DFT results

MgInAlO4 (space group R3m, No. 160), pressurized to 4.5 GPa by GGA-PBE → calculated band-gap energy 2.6 eV
KCaWNbO6 (space group F-43m, No. 216), pressurized to 5 GPa by GGA-PBEsol → DOS near E_F (about ±0.2 eV) 0.227 states/eV per atom
Hg3Zn3S5Se (space group P3m1, No. 156) by Stillinger-Weber (force field) → lowest Γ-point phonon frequency excluding acoustic modes (imaginary reported as negative) 30.76 cm-1
moschelite (mercurous iodide), -0.75% uniaxial strain parallel to [100] by LAK → calculated direct gap E_g,dir 2.237 eV
Li3Ga (space group Fm-3m, No. 225) by GGA-PBE → bulk modulus 27 GPa
scandium tantalate (space group Cmc2_1, No. 36), pressurized to 10 GPa by r2SCAN meta-GGA → maximum distance from Sc to its first-shell neighbors 2.426 angstrom, ΔV/V_0 -7.553 %
In2GaAlSb4 (space group Pmm2, No. 25), -1% (001) biaxial strain by SevenNet-l3i5 (machine-learned potential) → volume per atom 33 A^3/atom
AgAsSe2 (space group R-3m, No. 166), pressurized to 0.5 GPa by r²SCAN+D3(BJ) → volume per atom 21 A^3/atom; vs experiment: AgAsSe2 (R-3m) at ambient pressure: volume 22.54 Å³/atom (diffraction)
Pt7PdGeSi7 (space group Pm, No. 6), under uniaxial strain of +1.5% in the [001] direction, other dimensions fixed by GGA-PBEsol → DOS near E_F (about ±0.4 eV) 0.277 states/eV per atom, E_strained − E_unstrained 2.734 meV/atom, axial stress under uniaxial loading (tensile positive) 3.972 GPa
SrHfZn2 (space group P4/mmm, No. 123), -1% uniaxial strain parallel to [001] by SevenNet-0 (machine-learned potential) → E_strained − E_unstrained 0.278 meV/atom, axial stress under uniaxial loading (tensile positive) -0.378 GPa
TiSiTaC3 (space group Imm2) by PW91 → DOS near E_F (about ±0.4 eV) 0.365 states/eV per atom
GdErV2O8 (space group I-4m2), +3.6% shear strain between [110] and [001] by r2SCAN meta-GGA → maximum site-projected spin moment 6.879 μB
WMoS2Se2 (space group P-6m2, No. 187), pressurized to 2 GPa by optB88-vdW → volume per atom 19 A^3/atom
Al2AsSb (space group P3m1) by WC → lowest Γ-point phonon frequency excluding acoustic modes (imaginary reported as negative) 53.74 cm-1
Mg2GePBr3 (space group P4/mmm, No. 123) by GGA-PBEsol (remark: doubtful) → DOS near E_F (about ±0.2 eV) 0.115 states/eV per atom
HfSi3O8 (space group C222, No. 21) by r²SCAN+D3(BJ)-ATM → average high-frequency dielectric constant 3.403, long-wavelength index of refraction (isotropic average) 1.845
Zr2Ti2NbN5 (space group Immm, No. 71), pressurized to 16 GPa by GGA-PBEsol → maximum distance from Ti to its first-shell neighbors 2.168 angstrom, ΔV/V_0 -4.893 %
HfZrH4 (space group Fd-3m) by PET-MAD-S 1.6 (machine-learned potential) → formation energy -0.6 eV per atom
Ti2CN (space group P4/mmm, No. 123) by SevenNet-0 (machine-learned potential) → lowest Γ-point phonon frequency excluding acoustic modes (imaginary reported as negative) 197.6 cm-1
MnFeP2Se6, two-dimensional crystal by optB86b-vdW → DOS near E_F (about ±0.2 eV) 0.720 states/eV per atom, electron spin polarization in an energy window around E_F 3.95 %, maximum site-projected spin moment 3.842 μB
InGaAl2N4 (space group Pmm2, No. 25) by HSE06@PBE → calculated direct gap E_g,dir 2.239 eV
indium antimonide, +1% uniaxial strain parallel to [001] by GGA-PBE → E_strained − E_unstrained 0.372 meV/atom, axial stress under uniaxial loading (tensile positive) 0.346 GPa
MgIr2O4 (space group Fd-3m) by GGA-PBEsol → mass per unit volume 9.673 g/cm³, average distance from each atom to its closest neighbor 2.051 angstrom, unit-cell parameter a 8.659 angstrom, mean distance between the iridium site and the 6 closest atoms 2.072 angstrom
cubic barium zirconate by HSE06@PBE → calculated direct gap E_g,dir 5.291 eV; vs experiment: smallest direct gap 4.86 eV (cubic perovskite, UV-visible transmittance)